HSE06 predicts that Sb substituting for O in Si2N2O (Cmc21) (25% Sb) has a calculated largest eigenvalue gap in the neighborhood of the Fermi level of 2.256 eV, a calculated ε(lowest unoccupied) − ε(highest occupied) of 1.238 eV and a total magnetization of the cell of 1 μB. PBE0 predicts that Pb substituting for Te (6-fold site) in Te4O9 (R-3) (1 in 8) has a calculated largest eigenvalue gap in the neighborhood of the Fermi level of 2.052 eV, a calculated ε(lowest unoccupied) − ε(highest occupied) of 0.904 eV, a total magnetization of the cell of 1.987 μB and a max. atomic spin moment m$_{s}$ of 0.217 μB. LDA predicts that a neutral Cl vacancy (VCl) (2-fold site) in monoclinic AsBrCd$_{3}$Cl$_{2}$ (Pm) (supercell of 28 atoms) (remark: doubtful: a missing or small moment may come from starting with too little spin, or none) has a calculated largest eigenvalue gap in the neighborhood of the Fermi level of 1.070 eV and a calculated ε(lowest unoccupied) − ε(highest occupied) of 0.000 eV. DD-r²SCANH predicts that GeBi4Te7 (P-3m1) has a calculated largest eigenvalue gap in the neighborhood of the Fermi level of 0.865 eV and a calculated ε(lowest unoccupied) − ε(highest occupied) of 0.865 eV. In experiments on GeBi4Te7 (P-3m1), the band gap is 0.21 eV (powder, temperature dependence of resistivity in the intrinsic region). HSE06 predicts that a neutral Y self-interstitial (Y$_\text{i}$) in rhombohedral N$_{7}$Sc$_{4}$Y$_{3}$ (R-3m) (supercell of 42 atoms) has a calculated largest eigenvalue gap in the neighborhood of the Fermi level of 0.781 eV and a calculated ε(lowest unoccupied) − ε(highest occupied) of 0.000 eV. r2SCAN predicts that rinneite (Cl$_{6}$FeK$_{3}$Na) (remark: doubtful: the cell's symmetry or starting geometry may have kept it from a lower structure) has a calculated largest eigenvalue gap in the neighborhood of the Fermi level of 1.566 eV and a calculated ε(lowest unoccupied) − ε(highest occupied) of 0.836 eV. HISS+SOC gives a neutral S vacancy (VS) (site 3 of 5) in monoclinic ordered Cd$_{0.2}$Hg$_{0.6}$Zn$_{0.2}$S (Cm) (supercell of 30 atoms) a calculated largest eigenvalue gap in the neighborhood of the Fermi level of 1.808 eV and a calculated ε(lowest unoccupied) − ε(highest occupied) of 1.808 eV. DD-r²SCANH gives Pb on the In site (PbIn) (next to 4 P) in monoclinic ordered In$_{0.5}$Ga$_{0.5}$P$_{0.75}$As$_{0.25}$ (Cm) (site fraction 1/8) a calculated largest eigenvalue gap in the neighborhood of the Fermi level of 0.432 eV and a calculated ε(lowest unoccupied) − ε(highest occupied) of 0.000 eV. HSE06 predicts that Te on the As site (TeAs) (next to 4 Ga) in trigonal As$_{3}$Ga$_{2}$In (P31m) (site fraction 1/18) has a calculated largest eigenvalue gap in the neighborhood of the Fermi level of 0.616 eV and a calculated ε(lowest unoccupied) − ε(highest occupied) of 0.000 eV. HSE06 gives C on the Si site (CSi) (7-fold site) in triclinic Al$_{2}$Fe$_{3}$Si$_{3}$ (P-1) (8.33% C doping) a calculated largest eigenvalue gap in the neighborhood of the Fermi level of 1.041 eV and a calculated ε(lowest unoccupied) − ε(highest occupied) of 1.041 eV. In the lab, undoped Al2Fe3Si3 (P-1) shows a band gap of 0.18 eV (polycrystal, Arrhenius plot of resistivity). r2SCAN predicts that Cl on the Te site (ClTe) (site 4 of 4) in trigonal Cd$_{2}$MgSeTe$_{2}$ (P3m1) (site fraction 1/12) has a calculated largest eigenvalue gap in the neighborhood of the Fermi level of 0.877 eV and a calculated ε(lowest unoccupied) − ε(highest occupied) of 0.000 eV. evGW@r²SCAN gives Co on the Mg site (CoMg) in chalcopyrite As$_{2}$GeMg (site fraction 1/8) (remark: doubtful: the step to a band edge, which was taken from another method's bands, may not hold here) a calculated largest eigenvalue gap in the neighborhood of the Fermi level of 1.206 eV and a calculated ε(lowest unoccupied) − ε(highest occupied) of 1.206 eV. r2SCAN gives a neutral P vacancy (site 6 of 6) in InAl3B2P6 (P3m1) (36-atom cell) a calculated largest eigenvalue gap in the neighborhood of the Fermi level of 0.325 eV and a calculated ε(lowest unoccupied) − ε(highest occupied) of 0.293 eV. vdW-DF-cx predicts that rhombohedral BiFeO$_{3}$ (R-3) has a calculated largest eigenvalue gap in the neighborhood of the Fermi level of 0.328 eV and a calculated ε(lowest unoccupied) − ε(highest occupied) of 0.328 eV. DD-r²SCANH gives rhombohedral AcH$_{6}$Rh (R-3m) a calculated largest eigenvalue gap in the neighborhood of the Fermi level of 3.699 eV and a calculated ε(lowest unoccupied) − ε(highest occupied) of 3.699 eV. HSE06 predicts that tetragonal ordered PbS$_{0.5}$Se$_{0.25}$Te$_{0.25}$ (P4mm) has a calculated largest eigenvalue gap in the neighborhood of the Fermi level of 0.775 eV and a calculated ε(lowest unoccupied) − ε(highest occupied) of 0.775 eV. r²SCAN+D4 gives a neutral Li vacancy in LiBaP (P-6m2) (54-atom cell) (remark: doubtful: the moment doesn't fit the electron count, so bands are partly filled on this k-mesh) a calculated largest eigenvalue gap in the neighborhood of the Fermi level of 1.093 eV and a calculated ε(lowest unoccupied) − ε(highest occupied) of 0.000 eV. LDA predicts that wurtzite AlN (P63mc) has a calculated largest eigenvalue gap in the neighborhood of the Fermi level of 4.262 eV and a calculated ε(lowest unoccupied) − ε(highest occupied) of 4.262 eV. Experiment gives AlN (P63mc) a band gap of 6.28 eV (hexagonal, 0 K). r2SCAN predicts that Cl on the S site (ClS) in monoclinic ordered AgInS$_{0.5}$Se$_{1.5}$ (C2) (site fraction 1/4) has a calculated largest eigenvalue gap in the neighborhood of the Fermi level of 0.490 eV and a calculated ε(lowest unoccupied) − ε(highest occupied) of 0.000 eV. rVV10 predicts that hexagonal MoTe$_{6}$W$_{2}$ (P-6m2) has a calculated largest eigenvalue gap in the neighborhood of the Fermi level of 0.783 eV and a calculated ε(lowest unoccupied) − ε(highest occupied) of 0.783 eV. r2SCAN gives I on the Cl site (ICl) in triclinic ClLuO$_{4}$W (P-1) (site fraction 1/4) a calculated largest eigenvalue gap in the neighborhood of the Fermi level of 2.831 eV and a calculated ε(lowest unoccupied) − ε(highest occupied) of 2.831 eV. DD-r²SCANH predicts that Cd on the Zn site (CdZn) in tetragonal GaLiS$_{4}$Zn$_{2}$ (I-42m) (site fraction 1/8) has a calculated largest eigenvalue gap in the neighborhood of the Fermi level of 4.306 eV and a calculated ε(lowest unoccupied) − ε(highest occupied) of 4.306 eV. DD-r²SCANH gives Ir on the Ni site (IrNi) in O1-NiO$_{2}$ (P-3m1) (site fraction 1/9) (remark: doubtful: the run may have ended in a false, metastable or unconverged electronic or spin state) a calculated largest eigenvalue gap in the neighborhood of the Fermi level of 0.825 eV, a calculated ε(lowest unoccupied) − ε(highest occupied) of 0.000 eV, a total magnetization of the cell of 0.250 μB and a max. atomic spin moment m$_{s}$ of 0.176 μB. LDA gives monoclinic S$_{4}$SnZr (P2$_{1}$) a calculated largest eigenvalue gap in the neighborhood of the Fermi level of 0.749 eV and a calculated ε(lowest unoccupied) − ε(highest occupied) of 0.749 eV.